DFT results

[DFT-PBEsol] In2Al3P4Sb [R3m], +2% (11-20) biaxial strain: volume per atom = 25 Å³ per atom
[rev-vdW-DF2] In2TeSe [R3m]: volume per atom = 33 Å³ per atom
[DFT-PBEsol] cadmium mercury magnesium selenide Cd2HgMgSe4 [Pmm2]: GH = 14.96 GPa, VRH-averaged elastic modulus E = 40.83 GPa, isotropic Poisson ratio (VRH) = 0.365, longitudinal sound speed in the polycrystalline material = 3.506 km/s, transverse sound velocity vt of the polycrystalline aggregate = 1.617 km/s
[r2SCAN+rVV10] Bi2In2STe5 [R3m] (remark: doubtful: the gap is so narrow that the bands may be inverted): directionally averaged hole effective mass (harmonic mean) = 0.461 m_0
[DFT-r2SCAN] niobium gallium fluoride NbGaF6 [P312], +1.6% biaxial strain parallel to (0001), zero out-of-plane strain (remark: doubtful: it relaxed to a cell whose proportions differ from the given one's by over 8%): computed direct gap Eg,dir = 3.749 eV
[DFT-HSE06] Y2TaNbSe8 [C2]: computed E_gap = 0.4 eV
[DFT-r2SCAN] K2TeS3 [Cc]: volume per atom = 32 Å³ per atom; vs experimental value: K2TeS3 (P21/c): volume 31.75 Å³/atom (293 K, diffraction)
[DFT-r2SCAN] CdHfN2 [R-3m], -0.8% biaxial strain in the (0001) plane (remark: doubtful: two programs disagree under PBEsol): birefringence n∥ − n⊥ relative to the optic axis = -0.155